DD-RSH-CAM gives a Lu substitutional on Mo in powellite (CaMoO4) (substituted fraction x = 1/8) (remark: doubtful) a calculated widest band gap in the vicinity of the Fermi level of 2.604 eV. In experiments on undoped CaMoO4 (tetragonal scheelite, I41/a), the band gap is 4.5 eV (single crystal, optical absorption). mBEEF predicts that a neutral Hg vacancy (site 1 of 3) in CdHg3ZnTe5 [Cm] (30-atom cell) has a calculated widest band gap in the vicinity of the Fermi level of 0.209 eV and a calculated energy gap between occupied and unoccupied states of 0.000 eV. HSE06 predicts that SnTi3O7 [P21/m, #11] has a calculated widest band gap in the vicinity of the Fermi level of 2.634 eV and a calculated energy gap between occupied and unoccupied states of 2.634 eV. PBEsol predicts that Er substituting for Mg in zinc-blende MgSe [F-43m] (1 in 27) has a calculated widest band gap in the vicinity of the Fermi level of 1.132 eV and a calculated energy gap between occupied and unoccupied states of 0.000 eV. As measured, undoped MgSe (zinc blende, F-43m) has a band gap of 4.05 eV (300 K). CAM-B3LYP gives a neutral I interstitial in Y6RuI10 [P-1, #2] (supercell of 34 atoms) (remark: doubtful) a calculated widest band gap in the vicinity of the Fermi level of 3.196 eV and a calculated energy gap between occupied and unoccupied states of 3.196 eV. HSE06 predicts that a Sn substitutional on In (site 2 of 2) in In2Al5As5Sb2 [Cm, #8] (substituted fraction x = 1/6) has a calculated widest band gap in the vicinity of the Fermi level of 0.749 eV and a calculated energy gap between occupied and unoccupied states of 0.000 eV. r2SCAN predicts that Sn substituting for Ni in O1-NiO2 [P-3m1] (1 in 9) has a calculated widest band gap in the vicinity of the Fermi level of 1.190 eV and a calculated energy gap between occupied and unoccupied states of 1.190 eV. HSE06 predicts that a Ge substitutional on Al (next to 4 P) in Al6P5As [C222, #21] (doped with 2.78% germanium) has a calculated widest band gap in the vicinity of the Fermi level of 2.101 eV and a calculated energy gap between occupied and unoccupied states of 0.000 eV. AM05 predicts that a neutral As-on-P antisite defect (site 3 of 4) in InGa5P4As2 [Cm, #8] (supercell of 36 atoms) has a calculated widest band gap in the vicinity of the Fermi level of 0.957 eV and a calculated energy gap between occupied and unoccupied states of 0.957 eV. MS2 gives a Te substitutional on P (site 2 of 2) in Ga3PAs2 [P3m1, #156] (doped with 25% tellurium) a calculated widest band gap in the vicinity of the Fermi level of 0.582 eV and a calculated energy gap between occupied and unoccupied states of 0.000 eV. PBE0-1/3 gives orthorhombic YTiO3 (remark: doubtful) a calculated widest band gap in the vicinity of the Fermi level of 4.114 eV. In experiments on YTiO3 (Pnma), the band gap is 1.0 eV (Mott gap, approximate). TASK predicts that a Br substitutional on Te in B2 BaTe (substituted fraction x = 1/16) has a calculated widest band gap in the vicinity of the Fermi level of 2.128 eV and a calculated energy gap between occupied and unoccupied states of 0.000 eV. DD-PBE0 predicts that a neutral Pb monovacancy (site 2 of 4) in Pb4Sn2Se5Te [P3m1, #156] (supercell of 36 atoms) has a calculated widest band gap in the vicinity of the Fermi level of 0.312 eV. HSE06 predicts that BeLa3CrS7 [P63, #173] (remark: not the ground state) has a calculated widest band gap in the vicinity of the Fermi level of 2.058 eV, a calculated energy gap between occupied and unoccupied states of 2.058 eV and a maximum atom-resolved spin moment of 2.950 μ_B. PBEsol predicts that Gd2Ti2O7 [Fd-3m, #227] has a calculated widest band gap in the vicinity of the Fermi level of 2.752 eV and a calculated energy gap between occupied and unoccupied states of 2.752 eV. As measured, it has a band gap of 3.5 eV (cubic pyrochlore). HISS gives In2S5 [Cc, #9] a calculated widest band gap in the vicinity of the Fermi level of 2.284 eV and a calculated energy gap between occupied and unoccupied states of 2.284 eV.